Computed values

At the DFT (r2SCAN) level, the KRh2B2H (001) surface [P4/mmm, tetragonal] shows a surface energy per unit area of 0.4 J m⁻².

At the hybrid DFT (HSE06) level, TlYS2 [P6_3/mmc, hexagonal] shows a calculated minimum direct band gap of 3.15 eV.

At the r²SCAN+rVV10 level, double perovskite Pb2MgTeO6 [R-3, rhombohedral] shows an average volume per atom of 13 Å³/atom. Experimentally, Pb2MgTeO6 (Fm-3m) has a volume of 12.79 Å³/atom (diffraction).

According to DFT (r2SCAN), VIrSb [F-43m, cubic] has a max. atomic moment of 1.52 μB, a magnetisation μ_0M of 0.00 T, a Fermi-level spin polarization magnitude of 0.0 % and an energy change from FM to the most stable non-FM ordering of -42 meV per magnetic atom.

According to DFT (r2SCAN), KAcO2 [R-3m] has a total magnetic moment per atom of 0.0 μ_B/atom.

At the DFT (r2SCAN) level, KScCl2F2 [P4/mmm] shows a mass per unit volume of 2.37 g/cm^3, an energy relative to competing phases of 5 meV atom⁻¹ and a cohesive energy per atom of 4.75 eV atom⁻¹.

According to DFT-PBEsol, ZrIr2Si2 [I4/mmm] has an average volume per atom of 15 Å³/atom.

At the DFT (r2SCAN) level, Al4As3P [P3m1] shows a total magnetic moment per atom of 0.0 μ_B/atom.

At the hybrid DFT (HSE06) level, brannerite-type ThTi2O6 shows a calculated bandgap energy of 4.7 eV.

According to vdW-DF-cx, the α-ZrNCl (001) surface has a valence band maximum below the vacuum level of 6.5 eV.

According to DFT (r2SCAN), Mg3Ti2O5 [I4/mmm, tetragonal] has a formation enthalpy of -2.8 eV atom⁻¹.

At the HSE (33% exact exchange) defect energies in mass action level, 10^18.68 cm⁻³ Na-doped SnS from growth at 340 °C and anion share 1 shows a log10 of the hole concentration in cm⁻³ of 18.71, a log10 of the compensating charge density in e/cm³ of 12.38 and a supersaturation of the dopant of -0.128 eV.

According to VASP (PBEsol with hybrid band edges), WS2 with a MoS2 content of 25% and niobium doping of 10^20.5 cm⁻³, for a growth temperature of 1025 °C and an anion share of 0.92 has a log10 of the hole concentration in cm⁻³ of 20.50, an acceptor binding energy of 0.184 eV and a supersaturation of the dopant of -0.00900 eV.

At the VASP (PBEsol with hybrid band edges) level, GeO2–SnO2 alloy (45% SnO2) doped with Al to 10^15.6 cm⁻³, grown at 700 °C, anion share 0.9 and a hydrogen partial pressure of 10^0 bar, with a post-growth anneal at 700 °C (remark: hydrogen from H2 or its compound with the anion, whichever gives it the lower chemical potential) shows an acceptor binding energy of 0.632 eV.

According to vdW-DF-cx, Zr2Br6Cl [C2/m, monoclinic] has a total magnetic moment per atom of 0.0 μ_B/atom.

According to DFT (r2SCAN), La2MgNi2 [P4/mbm] has a mass per unit volume of 6.15 g/cm^3, a cohesive energy per atom of 4.01 eV atom⁻¹ and a total density of states (TDOS) at E_F of 0.714 per eV per atom.

According to the learned potential PET-MAD, at its own relaxed structure and not DFT's, Li2SrCu3 [P6/mmm, hexagonal] has a MLIP-relaxed volume of 16.73 Å³/atom, a ML-potential energy of formation for structures optimised with the same potential of 0.013 eV atom⁻¹ and a ΔE_MLIP vs. competing phases (all phases MLIP-relaxed) of 68 meV atom⁻¹.

At the hybrid DFT (HSE06) level, InAlS3 [P6_3mc, hexagonal] shows an average volume per atom of 23 Å³/atom.

At the PET-OMat corrected by r²SCAN, by classical dynamics level, CaUO4 [R-3m] (element: O, temperature: 1200, vacancies: 2) shows a log10 of the O tracer diffusion coefficient (or its upper bound) at 1200 K with 2% O vacancies, from MD with a DFT-corrected potential of -5.96 cm²/s and a base-10 logarithm of the partial ionic conductivity of oxygen at 1200 K with 2% of O sites unoccupied (value or upper bound) of -0.07 log₁₀ of S/cm.

At the DFT (r2SCAN) level, LaPd2Zn2 [I4/mmm, tetragonal] shows an average volume per atom of 19 Å³/atom.

At the r²SCAN+rVV10 level, Ca2InN [P6_3/mmc, hexagonal] shows a formation enthalpy of -0.8 eV atom⁻¹.

At the optB86b-vdW level, zavaritskite (BiOF) shows a formation enthalpy of -2.0 eV atom⁻¹.

According to our DFT code (r²SCAN), CdTe with 50% ZnTe, doped with 10^17 cm⁻³ P, grown at 1000 °C with anion share 0 (remark: in holes, at the solubility limit) has a log10 of the doping limit in cm⁻³ of 20.16.

According to DFT (r2SCAN), LaGdAc2O6 [C2/m] has a mass per unit volume of 8.30 g/cm^3.

At the VASP (PBEsol with hybrid band edges) level, GaAs–GaP alloy (50% GaP) doped with Zn to 10^19.3 cm⁻³, grown at 1000 °C, anion share 0.6 and a hydrogen partial pressure of 10^−1 bar, with a post-growth anneal at 475 °C (remark: in holes, at the solubility limit) shows a log10 of the doping limit in cm⁻³ of 19.84.

According to r²SCAN+rVV10, HfBrCl [P3m1, trigonal] has a formation enthalpy of -1.6 eV atom⁻¹.

At the DFT-PBE level, ZrW [Pm-3m] shows a mass per unit volume of 12.10 g/cm^3, an energy relative to competing phases of 357 meV atom⁻¹, a cohesive energy per atom of 7.05 eV atom⁻¹ and a total density of states (TDOS) at E_F of 1.64 per eV per atom.

According to r²SCAN solubilities by mass action, with pair-diffusion equations, 60 nm of Ge with 2×10²⁰ cm⁻³ P on 1×10¹⁶ cm⁻³ Ga, after 10000 s at 600 °C has a N_active at the surface of 2.56 10¹⁹ cm⁻³.

According to DFT-PBEsol, Na2ZrF6 [P-62m] has a calculated minimum direct band gap of 6.91 eV.

At the DFT code (r²SCAN) level, 10^16.9 cm⁻³ Cu-doped ZnTe from growth at 520 °C and anion share 1 shows a log10 of the hole concentration in cm⁻³ of 18.07, an acceptor binding energy of 0.0873 eV and a supersaturation of the dopant of -0.868 eV.

At the effective-mass theory with HSE06 parameters and dopant level level, silicon under +0.35% strain with gallium impurities at a concentration of 1×10¹⁶/cm³ shows a dopant ionization energy of 45.7 meV.

At the r²SCAN+D4 level, AgSb2Te4 [R3m, rhombohedral] shows a total magnetic moment per atom of 0.0 μ_B/atom.